## tetragonal NbZr2AlO8 (I-4), -3% uniaxial strain along [001]
HSE06@PBE results
computed minimum direct band gap: 4.990 eV

## monoclinic AlScIn2N4 (Cm), +2% uniaxial strain along [100]
PBEsol0 results
computed minimum direct band gap: 3.044 eV

## trigonal Ge5Si (P3m1), -2% biaxial strain in the (0001) plane
mBJ results
computed minimum direct band gap: 1.270 eV

## monoclinic ordered In0.25Ga0.75N (Pm), +2% uniaxial strain along [010]
GW (G0W0 from PBE) results
computed minimum direct band gap: 1.491 eV
experiment: In0.25Ga0.75N (alloy, P63mc): band gap 2.55 eV (film, 105 nm, 295 K, optical transmission)

## cubic PtYSb (F-43m)
GW (G0W0 from PBE) results
computed minimum direct band gap: 0.684 eV
experiment: band gap 0.16 eV (high-temperature resistivity)

## hexagonal HgCsBr3 (P6_3mc)
hybrid DFT (HSE06) results
computed minimum direct band gap: 2.562 eV
experiment: HgCsBr3 (trigonal noncentrosymmetric, P32): band gap 3.0 eV (powder, UV-vis diffuse reflectance)

## monoclinic ZnHg2S3 (C2), on the lattice of Hg2ZnSe3
HSE06@PBE results
computed minimum direct band gap: 2.201 eV

## tetragonal ordered Zr0.5Hf0.5O2 (P-4m2), at 12 GPa
DFT (r2SCAN) results
computed minimum direct band gap: 4.999 eV

## wurtzite ZnS (P6_3mc), -2.4% uniaxial strain along [11-20]
HSE06@PBE results
computed minimum direct band gap: 3.380 eV
experiment: unstrained ZnS (2H, P63mc): band gap 3.91 eV (2 K, gap at Gamma)

## rutile SnO2 (P4_2/mnm)
DFT (r2SCAN) results
computed minimum direct band gap: 1.308 eV
experiment: band gap 3.54 eV (rutile, 298 K, direct)

## orthorhombic ordered Sn0.5Si0.5O2 (Cmmm)
DFT (PBE) results
computed minimum direct band gap: 2.169 eV

## tetragonal NbScCa2O6 (P4/mmm), at 1.5 GPa
vdW-DF results
computed minimum direct band gap: 1.312 eV

## w-BN (P6_3mc), +0.5% uniaxial strain along [0001]
DFT (r2SCAN) results
computed minimum direct band gap: 8.945 eV
experiment: BN (hexagonal (layered), P63/mmc): smallest direct gap 6.42 eV (film, 300 K, photocurrent excitation spectroscopy)

## ZrSe2 (P42/nmc)
HSE06@PBE results
computed minimum direct band gap: 1.449 eV
experiment: ZrSe2 (P-3m1): smallest direct gap 1.61 eV

## GeSiC2 (P3m1), +1% biaxial strain in the (0001) plane
DFT (LDA) results
computed minimum direct band gap: 3.027 eV

## trigonal Ge2SbAsTe5 (P3m1), -2.4% uniaxial strain along [1-100]
rev-vdW-DF2 results
remark: doubtful: the gap is so narrow that the bands may be crossed or inverted
computed minimum direct band gap: 0.185 eV

## tetragonal ordered AlP0.5As0.5 (P-4m2)
HSE06@PBE results
computed minimum direct band gap: 2.146 eV

## Rb5Cl4I (P4/mmm)
DFT (PBE) results
computed minimum direct band gap: 3.889 eV

## ScTaO4 (P-4m2)
PW91 results
computed minimum direct band gap: 3.073 eV

## rhombohedral ZnCdGe2O6 (R3)
HSE06@PBE results
computed minimum direct band gap: 3.356 eV

## trigonal CuLi2Br3 (P-3m1)
SCAN results
computed minimum direct band gap: 2.713 eV

## LaYGa2O6 (P4/mmm)
PW91 results
remark: doubtful: the pseudopotential, basis or grid may have caused an error
computed minimum direct band gap: 3.218 eV

## trigonal TiO2 (P3_221)
revPBE results
computed minimum direct band gap: 3.491 eV
experiment: TiO2 (anatase, I41/amd): smallest direct gap 3.5 eV

## tetragonal TiPbO3 (P4mm), +0.8% biaxial strain in the (001) plane
GW (G0W0 from PBE) results
computed minimum direct band gap: 3.741 eV